r2SCAN run on CaC2-type BaO2, [110] axis strained uniaxially by -1.5% finished: calculated lowest direct band-gap energy E_dir = 2.761 eV
SCAN run on hexagonal Zn2BeSTe2 (P6_3mc, hexagonal), -1.5% equibiaxial strain in (11-20) finished: calculated lowest direct band-gap energy E_dir = 0.799 eV
TASK run on rhombohedral ZrSeH2 (R3m, rhombohedral), using the ZrSH2 cell parameters finished: calculated lowest direct band-gap energy E_dir = 0.988 eV
vdW-DF2 run on rhombohedral NaPt2Se3 (sodium platinum selenide) (R-3m, rhombohedral) finished: calculated lowest direct band-gap energy E_dir = 0.507 eV
DD-r2SCANH run on ZnCd4S2Se3 (R3m), +2% biaxial strain in the (0001) plane finished: calculated lowest direct band-gap energy E_dir = 1.962 eV
mTASK run on cubic Mg3SnO (magnesium tin oxide) (Pm-3m, cubic) (remark: doubtful: the gap is so narrow that the bands may be crossed or inverted) finished: calculated lowest direct band-gap energy E_dir = 0.113 eV
HLE17 run on rhombohedral CaSnO3 (calcium tin oxide) (R-3, rhombohedral) finished: calculated lowest direct band-gap energy E_dir = 4.060 eV
HSE06 run on half-Heusler PtHfGe (F-43m, cubic), biaxially strained by +2.4% in the (111) plane, cell otherwise fixed finished: calculated lowest direct band-gap energy E_dir = 1.474 eV
HSE06 run on trigonal KPbTlBr6 (potassium lead thallium bromide) (P312, trigonal) finished: calculated lowest direct band-gap energy E_dir = 2.563 eV, VRH shear modulus G = 3.96 GPa, E_Hill = 10.60 GPa, elastic constant C11 = 22.05 GPa, elastic constant C12 = 13.83 GPa, elastic constant C13 = 7.12 GPa
r2SCAN+SOC run on rhombohedral Ag2TlBiCl6 (silver thallium bismuth chloride) (R3, rhombohedral), +3% equibiaxial strain in (0001) finished: calculated lowest direct band-gap energy E_dir = 2.104 eV
HSE06 run on Ga2Si2S3O3 (P1), on the lattice of Al2Si2S3O3 finished: calculated lowest direct band-gap energy E_dir = 3.196 eV
HSE06 run on hexagonal YN (yttrium nitride) (P6_3/mmc, hexagonal), sheared by +4.5% between the [1-100] and [11-20] axes finished: calculated lowest direct band-gap energy E_dir = 1.978 eV [expt.: unstrained YN (Fm-3m): smallest direct gap = 1.45 eV (powder, optical absorption edge)]